First-principles data

DFT (r2SCAN) run on GeO2 (space group I4/m) finished: formation energy = -1.8 eV/atom [measured: GeO2 (amorphous): formation enthalpy = -128.3 kcal/mol (298 K, glass)]
DFT (r2SCAN) run on Ba3As14 (space group R-3m) finished: formation energy = -0.4 eV/atom
HSE06, as a correction to r2SCAN+rVV10 run on rock-salt manganese monotelluride(100) slab (space group #225) (remark: about 0.5 eV more on a face of like energy; a learned potential puts a cut that couldn't be used 0.05 J/m² lower) finished: ionisation energy by HSE06 = 4.56 eV, electron affinity by HSE06 = 3.63 eV [measured: MnTe (P63mc): ionisation energy = 5 eV (film, UPS work function plus XPS valence-band maximum)]
hybrid DFT (HSE06) run on ZnInGaO4 (IGZO) (space group #10) finished: calculated band gap = 3.0 eV [measured: ZnInGaO4 (R-3m): band gap = 3.5 eV (single crystal)]
DFT (r2SCAN) run on Pt3Ru2V4 (space group #139) finished: shear modulus = 93 GPa, Young's modulus = 248 GPa
hybrid DFT (HSE06) run on Mg7Zn5O12 (space group P4/mmm) finished: complexity factor of the electrons in HSE06 = 1, electron mass in HSE06, in the lightest direction = 0.30 mₑ, electron mass in HSE06, in the heaviest direction = 0.33 mₑ, least vertical distance from the electrons' band to the next, near its edge, in HSE06 = 1.67 eV, assured complexity factor of the electrons in HSE06 = 1, assured density-of-states mass of the electrons in HSE06 = 0.31 mₑ
PBE0 run on Al28MgO42 (space group #143) finished: calculated least direct gap = 5.20 eV, density = 3.87 g/cm³, energy above competing phases = 37 meV/atom
DFT (r2SCAN) run on Al2F7 (space group #160) finished: density = 2.75 g/cm³, energy above competing phases = 24 meV/atom, cohesive energy = 4.89 eV/atom
DFT (LDA) run on Ag2Hg2SiSe3S2 (space group P1) finished: calculated band gap = 0.2 eV
DFT (r2SCAN) run on Al3TlN4 (space group #31) finished: magnetic moment = 0.0 μB/atom
DFT-PBEsol run on Os3Ti2Si (space group #65) finished: shear modulus = 152 GPa, Young's modulus = 387 GPa
DFT (r2SCAN) run on LiTiTa3N5 (space group Pmm2) finished: formation energy = -1.5 eV/atom
r2SCAN+rVV10 run on Ta2Hg2O7 pyrochlore(331) slab finished: surface energy = 1.4 J/m2
r2SCAN+U run on NbCr7Ca8O32 (space group #23) (remark: the magnetic order is undecided) finished: largest atomic moment = 0.17 μB, magnetisation = 0.02 T, lead of parallel spins over the best other order = 0.0 meV per magnetic atom
DFT (r2SCAN) run on Lu6V36C35 (space group C2/m) finished: volume = 10 Å³/atom
DFT (r2SCAN) run on AlZrNi2(111) slab (space group #225), no spin finished: surface energy = 2.1 J/m2
DFT (r2SCAN) run on Li7Ag2As3 (space group Cc) finished: magnetic moment = 0.0 μB/atom
DFT (r2SCAN) run on Ti3W2N6 (space group R-3m) finished: bulk modulus = 121 GPa
an optimally tuned hybrid (PBE-based, with a spin-orbit correction) run on BeGa2SiN4 (space group Pc) finished: calculated excess of the least direct gap over the band gap, by the optimally tuned hybrid = 0.00 eV
hybrid DFT (HSE06) run on Cu12CdZn5Ge5PoSe24 (space group C2) finished: calculated band gap = 0.9 eV
DFT (r2SCAN) run on Nb11WB12O (space group Pm), no spin finished: formation energy = -0.8 eV/atom
hybrid DFT (HSE06) run on ThCo2La2SrO8 (space group #123) finished: largest atomic moment = 2.51 μB, magnetisation = 0.00 T, lead of parallel spins over the best other order = -95 meV per magnetic atom
DFT (r2SCAN) run on Hf2BN (space group #194) finished: bulk modulus = 232 GPa
DFT (r2SCAN) run on Ti2ScO5 (space group #63) finished: density = 3.80 g/cm³, energy above competing phases = 0 meV/atom, cohesive energy = 6.90 eV/atom
DFT-PBEsol run on RhNi2Y3Sb3 (space group #44) finished: formation energy = -0.9 eV/atom
DFT (r2SCAN) run on AlNiCoSi2(01-11) slab (space group #156) (remark: on the Si side of (01−11), next to Co and Si) finished: energy of H2's fragments side by side in r2SCAN = -0.15 eV
evGW0 from r2SCAN run on Mg18GeSe6S13 (space group #1) finished: least direct gap by evGW0 = 3.97 eV
DFT (r2SCAN) run on FeTcTi2 (space group #123) finished: volume = 14 Å³/atom
DFT-PBEsol run on Co4NiTe10 (space group #12) finished: formation energy = -0.2 eV/atom
py-sc-fermi, on r2SCAN's energies with HSE06's band edges run on BiSbO4 (space group Pnna), put: donor, on: anion, density: saturated, kelvin: 300, level: hse06-edges finished: log10 of the free electrons per cm³ at 300 K = 8.0, log10 of the dissolved donor atoms per cm³ = 16.9, Fermi level at 300 K, below the conduction-band bottom = 0.70 eV
hybrid DFT (HSE06) run on NaAcOTe (space group P4/nmm) finished: calculated band gap = 3.2 eV
r2SCAN+rVV10 run on Ta2Cs4S11 (space group #29) finished: shear modulus = 9 GPa, Young's modulus = 23 GPa